Computed values

Formula	Symmetry	Case	Method	Remark	Result	lab value
GaSc5N6	P-6m2	-	PET-OMat-S+D3(BJ) (machine-learned potential)	-	mean atomic volume 13.0 A^3/atom	-
Ca₃SbN	Pm3̄m, #221	-2% strain applied along the [110] axis	PET-OMat-S (machine-learned potential)	-	lowest zone-center optical phonon frequency (negative if imaginary) 102.3 cm⁻¹	-
BaCaTi₂O₆	Pmm2, #25	+4.5% strain along the [010] axis, no transverse cell relaxation	r2SCAN meta-GGA	-	average nearest-neighbor distance 2.054 Å; shortest center-to-vertex distance in the O coordination polyhedron 1.816 Å; maximum first-shell bond length around oxygen 2.115 Å	-
Mn₂SbPSe₆	R3, #146	(0001) biaxial strain, ε = -1.2%	rVV10	-	N(E) within ~0.2 eV of E_F 0.381 states/eV per atom; spin polarisation near the Fermi level 75.65 %; maximum spin magnetic moment on a single atom 3.711 Bohr magnetons; strain energy 1.829 meV atom⁻¹; mean biaxial stress (tension positive) -0.963 GPa	-
MoIr	P-6m2	-	PET-OMAD-S (machine-learned potential)	-	mean atomic volume 14.6 A^3/atom	MoIr (Pmma): volume = 14.64 Å³/atom (diffraction)
BaCrSb2	I4/mmm	-1.5% uniaxial strain along [001]	PET-OMat-S (machine-learned potential)	-	mean atomic volume 31.0 A^3/atom	-
B2 MgAu	Pm3̄m, #221	-	revPBE	-	mean atomic volume 18.5 A^3/atom	volume = 17.31 Å³/atom (diffraction)
ordered WS₁.₅Se₀.₅	Pmm2, #25	+2% strain applied along the [001] axis	GFN1-xTB (tight binding)	-	strain energy 3.968 meV atom⁻¹; σ (uniaxial, tension positive) 3.567 GPa	-
hcp Ru	-	at 10 gigapascals	DFT-LDA	-	N(E) within ~0.2 eV of E_F 0.753 states/eV per atom; Fermi-surface average of v_F 6.910 10⁵ m/s	-
SnSi₃CGe₃	Pmm2, #25	(001) biaxial strain, ε = -2.4%	PBEsol+D3(BJ)	-	N(E) within ~0.2 eV of E_F 0.134 states/eV per atom	-
Ge₂Sc₂Te₅	P3m1, #156	-	rev-vdW-DF2	-	mass per unit volume 5.623 g/cm³; average nearest-neighbor distance 2.860 Å; unit-cell parameter a 4.093 Å; lattice constant c 35.55 Å	-
fcc Ni	-	-	DFT (PBE)	doubtful	magnetic moment 0.59 μ_B/atom	saturation moment per atom = 0.6 μB (bulk value)
CaSrTi₂O₆	P4mm, #99	-	DFT (PBE)	without LO-TO splitting	maximum zone-center phonon frequency (no LO-TO splitting) 802 cm⁻¹	-
Pb₂BiTaO₆	Pmm2, #25	-	DFT (PBEsol)	-	calculated band gap E_g 1.16 eV	-
wurtzite CdSe	P6₃mc, #186	(0001) biaxial strain, ε = +1.2%	bond-order (force field)	without LO-TO splitting	maximum zone-center phonon frequency (no LO-TO splitting) 224 cm⁻¹	-
Hf₃ZrSe₅Te₃	Pm, #6	-	PET-MAD-S 1.6+D3(BJ) (machine-learned potential)	without LO-TO splitting	maximum zone-center phonon frequency (no LO-TO splitting) 241 cm⁻¹	-
RbCs₃BrICl₂	P4/mmm, #123	-	DFT (PBE)	-	mean atomic volume 49.0 A^3/atom	-
Li₄CuCoO₄	P2/m, #10	(001) biaxial strain, ε = -0.5%	RPBE	-	maximum spin magnetic moment on a single atom 1.045 Bohr magnetons	-
Pb₆SnS₇	R3̄m, #166	at 1.5 gigapascals	DFT (PBE)	doubtful: the gap is so narrow that the bands may be inverted	CBM effective mass 0.13 mₑ	-
MgPb4Se3Te2	Cm	+0.75% shear strain between [100] and [010]	HSE06@PBE	-	calculated band gap E_g 1.19 eV	-
ordered HfS₀.₅Se₁.₅	P3m1, #156	+1.2% strain applied along the [112̄0] axis	PBE+D3(BJ)	-	mean atomic volume 23.7 A^3/atom	-
Ru3IrO8	C2/m	-0.75% biaxial strain in the (001) plane	MACE-MPA-0 (machine-learned potential)	-	strain energy 0.921 meV atom⁻¹; mean biaxial stress (tension positive) -1.781 GPa	-
VW₂N₃	P6̄m2, #187	-	DFT (PBE)	-	mean atomic volume 9.9 A^3/atom	-
L10 FePt	P4/mmm, #123	-	BLYP	-	N(E) within ~0.2 eV of E_F 0.623 states/eV per atom; Fermi-surface average of v_F 5.293 10⁵ m/s; spin polarisation near the Fermi level -38.99 %; maximum spin magnetic moment on a single atom 2.894 Bohr magnetons	ordered moment = 2.8 μB (for Fe, by neutron diffraction, on a bulk sample)